Calculated properties

Crystal, Symmetry, System, Method, Remark, Result, measured
CoGeLu, "Pnma, orthorhombic", -, DFT-r2SCAN, -, maximum on-site magnetic moment 1.12 Bohr magnetons; saturation magnetic polarisation Js 0.00 T; absolute value of the spin polarization at EF 0.00 %; energy of the lowest non-ferromagnetic order relative to the ferromagnetic state -58 meV per magnetic atom, -
ScNi2Si2, I4/mmm, -, DFT-r2SCAN, -, enthalpy of formation -0.81 eV per atom, -
Nd3Te4, "I-43d, cubic", -, DFT-r2SCAN, -, volume per atom 31.2 Å3/atom, volume = 29.95 Å³/atom (diffraction)
HgMg2Se4Zn, "I-42m, tetragonal", -, G0W0 with the Wannier-Mott model (from r2SCAN), with the binding by the Wannier-Mott model, computed optical band gap (G0W0-BSE) 2.51 eV; lowest direct exciton energy (G0W0+BSE) 2.51 eV, -
Au3Bi2Na3, "R-3m, rhombohedral", -, r2SCAN+rVV10, -, enthalpy of formation -0.31 eV per atom, -
IrO4Sc, "P2/c, monoclinic", -, DFT-r2SCAN, -, net spin moment 0.00 Bohr magnetons per atom, -
CoGa2Hf6, "P-62m, hexagonal", -, DFT-r2SCAN, -, volume per atom 19.1 Å3/atom, -
K2SiTe4Zn, "I-42m, tetragonal", -, DFT-r2SCAN, -, volume per atom 32.2 Å3/atom, -
CHCl3, "Pnma, orthorhombic", -, "CCSD(T) on pairs of molecules (with Hartree-Fock, MP2 and D4 for the rest)", -, coupled-cluster CCSD(T) lattice energy E_latt 48.7 kJ/mol, -
Cu3O12Sn4Sr, "Im-3, cubic", -, r2SCANh, the magnetic order is undecided, maximum on-site magnetic moment 0.72 Bohr magnetons; saturation magnetic polarisation Js 0.155 T; energy of the lowest non-ferromagnetic order relative to the ferromagnetic state 0.0 meV per magnetic atom, -
zinc-blende InSb, -, -, DFT-r2SCAN, -, shear modulus of elasticity 22.5 GPa; Young's modulus E 58 GPa, "shear modulus = 22.1 GPa (isotropic average of measured elastic constants), Young's modulus = 61.9 GPa (zincblende, isotropic polycrystal average)"
stannite Cu2HgSiTe4, "I-42m, tetragonal", -, r2SCAN+rVV10, -, volume per atom 27.5 Å3/atom, -
BiSbTe3, "R3m, rhombohedral", -, DFT-HSE06, -, computed smallest direct gap 0.64 eV; bandgap calculated with spin–orbit coupling (SOC) 0.06 eV, -
MgP2, "Pna21, orthorhombic", -, DFT-HSE06, -, computed E_gap 2.05 eV, -
Co3Fe, "P-6m2, hexagonal", -, DFT-r2SCAN, -, enthalpy of formation 0.07 eV per atom, -
scheelite-type MoO4Sr, -, -, derived from the RPA on the volume (on r2SCAN's orbitals), -, density calculated in the random-phase approximation 4.71 g cm⁻³, density = 4.662 g/cm³ (scheelite)
Na4P2S6, C2/m, -, DFT-r2SCAN, -, shear modulus of elasticity 14 GPa; Young's modulus E 36 GPa, -
LuMnGe2, Pbam, -, DFT-r2SCAN, -, D_calc 8.65 g cm⁻³; energy above the convex hull of competing phases -15 meV atom⁻¹; cohesive energy (E_coh) 4.38 eV per atom; electronic DOS g(EF) 0.45 per eV per atom, -
BaMg2RhH8, P-3m1, -, DFT-r2SCAN, -, D_calc 3.73 g cm⁻³; energy above the convex hull of competing phases 22 meV atom⁻¹; cohesive energy (E_coh) 2.90 eV per atom; electronic DOS g(EF) 0.13 per eV per atom, -
CsCu2I3, "Cmcm, orthorhombic", -, derived from G0W0 from HSE06, -, band gap increase from HSE06 to G0W0 0.33 eV, -
D8₈ Mn5Si3, -, -, DFT-r2SCAN, -, D_calc 5.89 g cm⁻³; energy above the convex hull of competing phases -60 meV atom⁻¹; cohesive energy (E_coh) 4.15 eV per atom; electronic DOS g(EF) 0.35 per eV per atom, "density = 6.02 g/cm³ (hexagonal, theoretical density)"
O6PdV2, "C2/c, monoclinic", -, DFT-HSE06, -, enthalpy of formation -1.95 eV per atom, -
LaPPt, "P63/mmc, hexagonal", -, DFT-r2SCAN, -, computed E_gap 0.00 eV, -
Cl4LiTl, "C2/m, monoclinic", -, AFQMC on cohesion (against r2SCAN+rVV10), -, ΔE_coh (AFQMC − DFT) -0.04 eV per atom, -
Li4Ni5O10, P-1, -, DFT-r2SCAN, -, shear modulus of elasticity 72 GPa; Young's modulus E 181 GPa, -
BeHg2Te3, "Imm2, orthorhombic", -, DFT-r2SCAN, -, volume per atom 30.6 Å3/atom, -
Ca2Cu7Al3, P2/m, -, the RPA on the volume (on r2SCAN's orbitals), -, equilibrium volume V0 within the random phase approximation (RPA) 16.02 Å3/atom, -
Ba3I2S4, "C2/m, monoclinic", -, diffusion Monte Carlo on cohesion (with LDA's fixed nodes), -, atomisation energy per atom calculated with diffusion QMC 4.07 eV per atom, -
Ag3Te4Zr, "Pm, monoclinic", -, DFT-r2SCAN, -, shear modulus of elasticity 10 GPa; Young's modulus E 27 GPa, -
CoErSi, "Pnma, orthorhombic", -, DFT-r2SCAN, -, enthalpy of formation -0.72 eV per atom, -
BeO4Se, "I-4, tetragonal", -, DFT-HSE06, -, computed smallest direct gap 6.92 eV, -
RhAl2, Fd-3m, (100) surface, DFT-r2SCAN, -, surface energy per unit area 1.71 J/m2, -